tetragonal Cs2AgCuF6 (P4_2/mnm, No. 136) | DFT-r2SCAN | largest altermagnetic splitting 0.37 eV | mean altermagnetic splitting 0.066 eV | lead of the best altermagnetic order over the best other 8.4 meV per magnetic atom
Pb2ZnWO6 (I4mm) | r²SCAN+rVV10 | volume 13.2 Å³ per atom
vacancy-ordered double perovskite rubidium hexabromopalladate(IV) | DFT-r2SCAN | energy of formation -1.15 eV per atom
hexagonal SrSn3O4 (P-62c, No. 190) | DFT-r2SCAN | energy of formation -1.83 eV per atom
orthorhombic GdScS3 (Pnma, No. 62) | DFT-PBE | shear modulus 34 GPa | Young's modulus 89 GPa
TlCuMnTe2 (I-4m2) | r²SCAN+rVV10 | volume 26.2 Å³ per atom
orthorhombic SmNi4Ge (Cmmm, No. 65) | DFT-PBE | bulk modulus 142 GPa
K2Ti6O12S (C2/m) | r²SCAN+rVV10, under hydrostatic pressure | bulk modulus under hydrostatic pressure 39 GPa
SrFeOSe (P63mc) | r²SCAN+rVV10 | largest atomic moment 2.94 μB | magnetisation 0.00 T | lead of parallel spins over the best other order -43 meV per magnetic atom
rock-salt SnS (Fm-3m), compare: structure | RPBE | volume in RPBE 25.87 Å³ per atom | formation energy in RPBE -0.338 eV per atom [expt.: volume 24.39 Å³/atom (diffraction); SnS (Pnma): formation enthalpy -100 kJ/mol (298 K)]
tetragonal copper monoxide (CuO) (P4_2/mmc, No. 131), element: Cu | r²SCAN+U+V (U and V by linear response) | band gap by r2SCAN+U+V 2.35 eV
Ra2ScNbO6 (R-3m) | DFT-HSE06 | calculated band gap 4.08 eV
double perovskite Mn2FeReO6 | r²SCAN+U | largest atomic moment 4.14 μB | magnetisation 0.00 T | lead of parallel spins over the best other order -25 meV per magnetic atom [expt.: ordered moment 4.86 μB (for Fe, 1.5 K, neutron powder diffraction), saturation moment per atom 0.5 μB (magnetisation)]
monoclinic Fe5O8 (C2/m, No. 12) | DFT-r2SCAN | largest atomic moment 3.70 μB | magnetisation 0.17 T | lead of parallel spins over the best other order -350 meV per magnetic atom
rhombohedral trizinc diarsenide (Zn3As2) (R3m, No. 160) | DFT-r2SCAN | energy of formation -0.18 eV per atom [expt.: Zn3As2 (I41/acd): formation enthalpy -136.4 kJ/mol, or -0.2827 eV/atom (emf of a molten-salt cell)]
orthorhombic LiAuCl2 (Ibam, No. 72) | r²SCAN+rVV10 | energy of formation -1.18 eV per atom
triclinic Lu4Hf3O12 (P-1, No. 2) | DFT-r2SCAN | electronic permittivity by r2SCAN 4.15
orthorhombic Cs2KAg2Cl5 (Immm, No. 71) | DFT-HSE06 | net moment 0.00 μB per atom
orthorhombic Rb2AuSb (Cmcm, No. 63) | HSEsol | energy of formation -0.52 eV per atom
TcO(SO4)·H2O (C2/m) | DFT-r2SCAN | largest atomic moment 1.10 μB | magnetisation 0.00 T | lead of parallel spins over the best other order -270 meV per magnetic atom
monoclinic Ca2FeZrO6 (P2_1/c, No. 14) | r²SCAN+U | density 4.52 g/cm³ | states at Fermi level 0.065 per eV per atom
LiMnCl3 (R3c) | r²SCAN+U | density 2.73 g/cm³
Ba2Ca(BO3)2 (C2/m) | r²SCAN+rVV10 | energy of formation -3.15 eV per atom
Cs3CoS3 (C2/c) | DFT-r2SCAN | lead of parallel spins over the best other order -8 meV per magnetic atom